How well do first-principles methods describe BaHgO2 (R-3m)?

Lattice constant c. In the lab it is 19.355 Å (powder, diffraction). Calculations give 19.27 Å with DFT (PBEsol), 19.5 Å with DFT (r2SCAN) and 19.61 Å with DFT (PBE).

Lattice constant a. Experiment gives 4.099 Å (powder, diffraction). Calculations give 4.096 Å with DFT (PBEsol), 4.122 Å with DFT (r2SCAN) and 4.205 Å with DFT (PBE).